* In7AlP8 in Amm2: DFT (PBEsol) lowest optical phonon at the zone centre (negative if imaginary) 52.27 cm⁻¹
* Ni5CdP in P4/mmm, with the lattice vectors of Ni5InP: SevenNet-l3i5 (machine-learned potential) elastic constant C44 49.11 GPa, Poisson's ratio (Hill average) 0.361, longitudinal speed of sound in a polycrystal 5.308 km/s, transverse speed of sound in a polycrystal 2.475 km/s, elastic Debye temperature 357.9 K
* Ba2PtNiO6 in Fm-3m: r2SCAN meta-GGA density of states within about 0.2 eV of the Fermi level 0.428 states/eV per atom, spin polarisation near the Fermi level -98.54 %, largest spin moment on one atom 1.730 μB
* HfTa2CrC4 in C2/m: r2SCAN meta-GGA density 11.99 g/cm³, mean distance to the nearest neighbour 2.176 Å, lattice constant a 10.44 Å, lattice constant b 3.161 Å, lattice constant c 5.461 Å, β of the conventional cell 100.0 °
* Cd7Se3Te4 in R3m: Stillinger-Weber (force field) bulk modulus 47 GPa
* C10Cl8 in P21/c: SOGGA (remark: doubtful: it includes the strain energy of another functional's geometry) formation energy 0.0 eV per atom
* Co2PdPtNi5 in P1: DFT (PBEsol) (remark: doubtful: it relaxed to a cell whose proportions differ from the given one's by over 8%) volume 11 Å³ per atom
* Zn3Se2Te in I-4m2: Stillinger-Weber (force field) elastic constant C44 33.68 GPa, Poisson's ratio (Hill average) 0.316, longitudinal speed of sound in a polycrystal 4.629 km/s, transverse speed of sound in a polycrystal 2.401 km/s, elastic Debye temperature 274.6 K
* Fe4CoPd2Ni in P4/mmm: MACE-MPA-0 (machine-learned potential) (remark: without LO-TO splitting) highest zone-center phonon frequency 217 cm⁻¹
* β-MoGe2 in I4/mmm: r2SCAN meta-GGA density of states within about 0.2 eV of the Fermi level 0.157 states/eV per atom, mean Fermi velocity 4.215 10⁵ m/s
* RhPtAl2 in P4/mmm: r2SCAN meta-GGA density of states within about 0.2 eV of the Fermi level 0.255 states/eV per atom, mean Fermi velocity 8.522 10⁵ m/s
* Tl5Br4I in C2/m, (001) in-plane biaxial strain of +1.5%: DFT (PBEsol) mean electron effective mass 0.30 electron masses
* TaW3Se8 in Pmm2, (010) in-plane biaxial strain of -0.8%: r2SCAN+D3(BJ) calculated band gap 0.0 eV
* ZnV2O4 in I4_1/amd: r2SCAN meta-GGA density of states within about 0.4 eV of the Fermi level 0.464 states/eV per atom, largest spin moment on one atom 1.683 μB [experiment: ordered moment = 0.65 μB (for V, 1.8 K, neutron powder diffraction)]
* InSiS3 in P-31m: DFT-LDA calculated smallest direct gap 1.871 eV
* CaTi2O4 in Cmcm, sheared by +4.5% between the [100] and [001] axes: DFT (PBEsol) density of states within about 0.4 eV of the Fermi level 0.422 states/eV per atom, energy relative to the unstrained cell 6.489 meV/atom, shear stress 4.374 GPa